Computed values

HfZr$_2$N$_3$ (space group P-6m2, no. 187), under biaxial strain of -0.5% in the (0001) plane by DFT-PBEsol → cell volume per atom 11.5 Å³ per atom
LaB$_6$ (lanthanum hexaboride) (space group Pm-3m, no. 221), [110]–[001] shear strain: +1.5% by DFT-PBE → average distance from each atom to its closest neighbor 1.855 Å, shortest bond length from B to its first coordination sphere 1.659 Å, maximum distance from B to its first-shell neighbors 1.765 Å
Ga$_2$TeSe, freestanding sheet, uniaxial Δa/a$_0$ = +1%, with a the shortest lattice vector by DFT-PBE → min. optical phonon freq. at Γ (imag. as negative) 49.75 1/cm
HfTaSi$_2$ (space group Pmmm, no. 47) by MACE-MPA-0 (machine-learned potential) → G$_{Hill}$ 54.14 GPa, Hill-averaged Young's modulus 144.3 GPa, polycrystalline Poisson's ratio ν (Hill average) 0.333, polycrystalline P-wave velocity 4.554 km s⁻¹, transverse acoustic velocity v$_T$ in polycrystalline form 2.281 km s⁻¹, Debye temperature from elastic constants 298.8 K
Si$_2$GeO$_6$ (space group C2, no. 5), under biaxial strain of +1.5% in the (001) plane by HSE06@PBE → calculated min. direct gap 6.614 eV
InGa$_4$P$_5$ (space group Imm2, no. 44), under uniaxial strain of +3% in the [100] direction by DFT-PBE → cell volume per atom 22.2 Å³ per atom
TiSiO$_4$ (titanium orthosilicate) (space group F-43m, no. 216) by DFT-PBE → effective mass of electrons 3.75 mₑ
NbMoAl10 (space group P312) by DFT-PBEsol → cell length a 4.925 Å, c-axis lattice parameter 8.921 Å, theoretical density 4.064 g/cc, average distance from each atom to its closest neighbor 2.756 Å
LuCr$_3$B$_4$O$_{12}$ (space group R32, no. 155) by DFT-r2SCAN → maximum spin magnetic moment on a single atom 2.890 μB
TeMoO$_6$ (space group P4mm, no. 99) by DFT-PBEsol → static dielectric constant 30.7
Al$_7$P$_3$As$_2$Sb$_2$ (space group R3m, no. 160), under biaxial strain of -1.5% in the (0001) plane by revTPSS (remark: doubtful: the gap is so narrow that the bands may be crossed or inverted) → calculated band gap 0.12 eV
SnGe$_3$Se$_3$Te (space group Pm, no. 6), under uniaxial strain of +1.5% in the [010] direction by rev-vdW-DF2 → effective mass of electrons 0.24 mₑ
TaNb$_2$N$_3$ (space group R32, no. 155) by DFT-r2SCAN → cell length a 5.107 Å, c-axis lattice parameter 8.642 Å, theoretical density 10.43 g/cc, average distance from each atom to its closest neighbor 2.225 Å
Ru$_3$Pt$_2$ (space group P-3m1, no. 164) by DFT-PBE → cell volume per atom 16.5 Å³ per atom
Zn$_2$SeTe (space group P2, no. 3), under biaxial strain of +1.2% in the (100) plane by DFT-PBEsol → energy relative to the unstrained structure 2.199 meV atom⁻¹, mean biaxial stress (tension positive) 1.279 GPa
cubic BaZrO3 (space group Pm-3m), -1.5% biaxial strain in the (001) plane by CHGNet 0.3.0 (machine-learned potential) → cell volume per atom 15.1 Å³ per atom [experiment: unstrained BaZrO3 (Pm-3m): volume 14.73 Å³/atom (diffraction)]
La$_2$TiCoS$_6$ (space group Fm-3m, no. 225) by SevenNet-l3i5 (machine-learned potential) → min. optical phonon freq. at Γ (imag. as negative) -145.0 1/cm
SiGe (space group P2$_1$/m, no. 11), under biaxial strain of -1% in the (001) plane by GFN1-xTB (tight binding) (remark: without LO-TO splitting) → ω$_{max}$(Γ) 447 1/cm [experiment: Si0.5Ge0.5 (diamond-type random alloy, Fd-3m): highest zone-centre phonon 490 cm⁻¹ (film, 300 K, Raman scattering)]
Hf$_3$Zr$_2$CN$_4$ (space group R3m, no. 160) by DFT-PBEsol → cell length a 3.213 Å, c-axis lattice parameter 39.30 Å, theoretical density 11.15 g/cc, average distance from each atom to its closest neighbor 2.257 Å, shortest bond length from Hf to its first coordination sphere 2.228 Å, maximum distance from Hf to its first-shell neighbors 2.299 Å
TaTiSi$_2$ (space group Cmmm, no. 65) by RPBE → calculated band gap 0.00 eV
Pb$_5$C$_4$Ge (space group R3m, no. 160), pressure: 2 GPa by DFT-PBEsol → cell volume per atom 20.2 Å³ per atom
wurtzite beryllia, under biaxial strain of +1.6% in the (10-10) plane by GW (G₀W₀@LDA) → calculated min. direct gap 10.29 eV [experiment: unstrained BeO (P63mc): band gap 10.6 eV]
LaPd$_5$ (space group P6/mmm, no. 191), ε$_{biax}$ = +3% in the (0001) plane, all other strains zero by DFT-r2SCAN → DOS within ~0.2 eV of E$_F$ 0.849 states/eV per atom, energy relative to the unstrained structure 29.39 meV atom⁻¹, mean biaxial stress (tension positive) 7.747 GPa
WMoS$_4$, freestanding sheet, biaxially strained in plane by +0.75% by TPSS → VBM depth below vacuum 5.82 eV
AlBNP (space group P-6m2, no. 187), cell parameters taken from GaBNP by HSE06@PBE → calculated band gap 1.32 eV
ReGa$_2$ (space group P6$_3$/mmc, no. 194) by DFT-r2SCAN → heat of formation 0.30 eV/atom
ZrSiC$_2$ (space group P6$_3$mc, no. 186) by DFT-PBE → theoretical density 4.415 g/cc, average distance from each atom to its closest neighbor 1.962 Å, cell length a 3.376 Å, c-axis lattice parameter 10.92 Å, average nearest-neighbor distance at the 4-coordinate Zr site 2.150 Å
Pd2MnNiO4 (space group P2/m), on the lattice of Pd2CoNiO4 by DFT-PBEsol → DOS within ~0.2 eV of E$_F$ 0.480 states/eV per atom, spin polarization ratio near the Fermi energy -15.30 %, maximum spin magnetic moment on a single atom 2.614 μB
GdIn$_3$ (space group Pm-3m, no. 221) by DFT-PBEsol → cell volume per atom 24.1 Å³ per atom
paraelectric LiNbO3 (space group R-3c), +3% biaxial strain in the (0001) plane by DFT-PBEsol → energy relative to the unstrained structure 15.09 meV atom⁻¹, mean biaxial stress (tension positive) 7.203 GPa
BaFe$_6$Ni$_3$As$_5$ (space group P6$_3$/mmc, no. 194) by DFT-PBE → cell volume per atom 15.2 Å³ per atom
CoSi (cobalt monosilicide) (space group Pnma, no. 62) by RPBE → N(E$_F$) 0.624 states/eV per atom